Pt$_{2}$Cu$_{3}$ (No. 139) by SevenNet-0 (machine-learned potential) → lowest ω$_{opt}$(Γ) (< 0 if imaginary) 68.99 cm⁻¹
Nb$_{6}$C$_{5}$N (No. 162), -1.5% biaxial strain parallel to (0001) by PBEsol → D(E) averaged from about 0.4 eV below to about 0.4 eV above E$_{F}$ 0.437 states/eV per atom, strain-induced change in total energy 10.13 meV per atom, mean in-plane stress (negative in compression) -9.459 GPa
Na$_{4}$WO$_{5}$ (No. 79) by PBEsol → volume 12.6 Å3/atom
Mg$_{8}$TiSi$_{3}$O$_{16}$ (No. 6) by rigid-ion Morse (force field) → Voigt–Reuss–Hill shear modulus 54.91 GPa, E$_{VRH}$ 142.5 GPa, Voigt-Reuss-Hill Poisson ratio ν$_{VRH}$ 0.298, polycrystalline longitudinal sound velocity 7.726 km/s, polycrystalline shear wave velocity 4.147 km/s, elastic Debye temperature θ$_{D}$ 623.3 K
VSn (I4/mmm) by PBEsol → volume 18.7 Å3/atom
Rb2Sc2Bi2S (I4/mmm), on the lattice of Cs2Sc2Bi2S by r2SCAN-L → D(E) averaged from about 0.2 eV below to about 0.2 eV above E$_{F}$ 0.212 states/eV per atom
Sn3S2Se2Te2 (P3m1), P3m1 order with 0% unlike pairs by rev-vdW-DF2 → volume 26.8 Å3/atom
Lu$_{2}$ScAlO$_{6}$ (No. 12), -3% uniaxial deformation along [010] by r2SCAN → lattice parameter along the a axis 9.309 angstrom, unit-cell parameter b 5.204 angstrom, c-axis lattice parameter 5.351 angstrom, theoretical density 7.897 g/cm^3, average nearest-neighbor distance 1.967 angstrom, shortest Lu–neighbor distance in the first coordination shell 2.180 angstrom
wurtz-stannite MgCu$_{2}$SiSe$_{4}$, +3% biaxial strain parallel to (010) by r2SCAN → maximum distance from Si to its first-shell neighbors 2.330 angstrom, (010) out-of-plane strain -2.592 %
KLuO$_{2}$ (No. 194), pressurized to 20 GPa by r2SCAN → calculated direct band gap 4.452 eV
tetragonal TaRu, -1.5% uniaxial deformation along [001] by r2SCAN → volume 15.7 Å3/atom [experimental value: unstrained TaRu (P4/mmm): volume 15.79 Å³/atom (diffraction)]
ZrNb$_{4}$ (No. 12) by PET-OMAD-S (machine-learned potential) → volume 18.3 Å3/atom
ε-W$_{2}$C, +2% biaxial strain parallel to (11-20) by MACE-MPA-0 (machine-learned potential) → volume 13.0 Å3/atom
ZrSn$_{2}$S$_{4}$Se$_{2}$ (No. 12), -1.5% biaxial strain parallel to (001) by rev-vdW-DF2 → strain-induced change in total energy 4.664 meV per atom, mean in-plane stress (negative in compression) -2.051 GPa
IrNi$_{3}$Pt$_{6}$Al$_{2}$ (No. 156) by r2SCAN+rVV10 → ΔH$_{f}$ -0.22 eV atom⁻¹
Ge$_{2}$Si (No. 189) by AM05 (remark: doubtful: it includes the strain energy of another functional's geometry) → ΔH$_{f}$ 0.31 eV atom⁻¹
NbPt3 (Pm-3m), +1.5% uniaxial strain along [001] by r2SCAN+SOC → volume 15.7 Å3/atom [experimental value: unstrained NbPt3 (P21/m): volume 15.35 Å³/atom (diffraction)]
TiCo$_{2}$Ge (No. 221) by PBEsol → ΔH$_{f}$ -0.39 eV atom⁻¹ [experimental value: TiCo2Ge (Fm-3m): formation enthalpy -237.2 kJ/mol, or -0.6146 eV/atom (powder, 298 K, high-temperature direct synthesis calorimetry)]
Nb$_{4}$RuAlC$_{2}$ (No. 187) by PET-OMat-S (machine-learned potential) → ΔH$_{f}$ -0.43 eV atom⁻¹
AgPbSeF (No. 129), +2% biaxial strain parallel to (001) by PBEsol → calculated band gap E$_{g}$ 1.13 eV
Ti$_{2}$PtAl$_{3}$ (No. 194) by MACE-MPA-0 (machine-learned potential) → bulk elastic modulus 123 GPa
TiCrP (P-62m), +1.6% biaxial strain in the (0001) plane by optB88-vdW → D(E) averaged from about 0.2 eV below to about 0.2 eV above E$_{F}$ 0.544 states/eV per atom
BaAgPb$_{6}$ (No. 123) by PBEsol → bulk elastic modulus 41 GPa
Ba$_{4}$WSnO$_{8}$ (No. 123) by r2SCAN → volume 16.0 Å3/atom
UCu$_{2}$Si$_{2}$ (No. 129) by AM05 → D(E) averaged from about 0.2 eV below to about 0.2 eV above E$_{F}$ 1.672 states/eV per atom, spin polarization around the Fermi energy 78.95 %, largest local magnetic moment (spin contribution) 1.933 μB [experimental value: UCu2Si2 (I4/mmm): ordered moment 2 μB (for U, neutron powder diffraction)]
HgSiSe (No. 156) by PBEsol → D(E) averaged from about 0.2 eV below to about 0.2 eV above E$_{F}$ 0.296 states/eV per atom, mean magnitude of the group velocity on the Fermi surface 8.122 10⁵ m/s
ScPO4 (P6222) by HSE06 → electron effective mass m* 0.65 m₀
VCuGa$_{2}$ (No. 123) by HSE06 → calculated band gap E$_{g}$ 0.00 eV
C$_{6}$H$_{18}$B$_{3}$Cl$_{6}$N$_{3}$Pb$_{3}$ (No. 161) by LDA → volume 13.0 Å3/atom
Na$_{4}$TaNb$_{3}$N$_{8}$ (No. 81) by HSE06 → calculated direct band gap 3.428 eV, median optical transition energy 6.279 eV
SrCaMgH$_{6}$ (No. 156) by PBEsol → bulk elastic modulus 51 GPa
γ-Si3N4 (Fd-3m), +0.8% uniaxial strain along [110] by HSE06 → calculated direct band gap 4.684 eV, hole effective mass (harmonic mean over directions) 0.713 m₀, strain-induced change in total energy 1.034 meV per atom, uniaxial normal stress (compression negative) 5.304 GPa [experimental value: unstrained Si3N4 (γ, spinel, Fd-3m): band gap 5.05 eV (direct)]